Computed values

With r2SCAN+rVV10, we obtain for the AlGeTe (0001) surface (space group R-3m) an ionization potential of 5.02 eV.
Calculations on the Ca7Sr4Li2Si4S14 (0001) surface (space group P-3m1) with r2SCAN+rVV10 yield an ionization potential of 3.90 eV.
With r2SCAN+rVV10, we obtain for the (010) facet of rubidium cerium copper selenide (RbCeCuSe3) (space group Cmcm) an ionization potential of 2.93 eV.
Calculations on the (110) facet of magnesium copper phosphide (MgCuP) (space group F-43m) with DFT-r2SCAN yield an ionization potential of 3.81 eV.
Calculations on the HfBa2RbO4F (101) surface (space group I4/mcm) with DFT-r2SCAN yield an ionization potential of 5.14 eV.
Calculations on the (100) surface of PtGaIrSiS2 (space group P21) with DFT-r2SCAN yield an ionization potential of 5.59 eV.
Calculations on the alpha-tin selenide (100) surface with DFT-r2SCAN yield an ionization potential of 4.93 eV. As measured, it has an ionisation energy of 4.92 eV (orthorhombic (GeS-type, Pnma), (100) face, XPS secondary cut-off).
With DFT-r2SCAN, we obtain for the (101) facet of lanthanum bismuth oxide (La3BiO7) (space group Cmcm) an ionization potential of 5.93 eV.
Calculations on the Be2K2Si3O9 (100) surface (space group P2_1/c) with DFT-r2SCAN yield an ionization potential of 5.82 eV.
With r2SCAN+U, we obtain for the (0001) surface of CdNiO3 (space group R-3) (no spin) an ionization potential of 5.85 eV.
With DFT-r2SCAN, we obtain for the (100) surface of ScGaO3 (space group C2/m) an ionization potential of 6.74 eV.
With DFT-r2SCAN, we obtain for the (010) surface of MgBeGeSiN4 (space group Pc) an ionization potential of 5.77 eV.
With DFT-r2SCAN, we obtain for the anatase titanium dioxide (101) surface an ionization potential of 7.74 eV. In the lab, it shows an ionisation energy of 8.07 eV ((101) face, photoelectron spectroscopy).
With DFT-r2SCAN, we obtain for the silica (101) surface (space group P-42_1m) an ionization potential of 8.34 eV. In experiments on SiO2 (amorphous), the ionisation energy is 9.4 eV.
Calculations on the (10-1) facet of indium gallium sulfide (InGaS2) (space group P2/m) with r2SCAN+rVV10 yield an ionization potential of 6.21 eV.
Calculations on the (010) facet of indium aluminum fluoride (InAlF4) (space group Imma) with DFT-r2SCAN yield an ionization potential of 4.01 eV.
With DFT-r2SCAN, we obtain for the (013) surface of In2HfO5 (space group Pnma) an ionization potential of 6.75 eV.
Calculations on the (010) facet of gallium selenide (Ga2Se5) (space group P2_12_12) with DFT-r2SCAN yield an ionization potential of 5.67 eV.
Calculations on the orthorhombic perovskite samarium orthoferrite (121) surface with r2SCAN+U (remark: 4f levels left out) yield an ionization potential of 5.86 eV.
Calculations on the (102) surface of Bi4WO8Te (space group P-42m) with DFT-r2SCAN yield an ionization potential of 5.46 eV.
With r2SCAN+U, we obtain for the (21-2) facet of magnesium nickel manganese oxide (Mg8Ni3Mn2O13) (space group P-1) an ionization potential of 3.92 eV.
With DFT-r2SCAN, we obtain for the braggite Pt3PdS4 (121) surface an ionization potential of 5.58 eV.
With r2SCAN+rVV10, we obtain for the (001) surface of AgInS2 (space group P-4m2) an ionization potential of 5.47 eV.
Calculations on the tribarium diantimonide (010) surface (space group Fddd) with DFT-r2SCAN yield an ionization potential of 3.32 eV.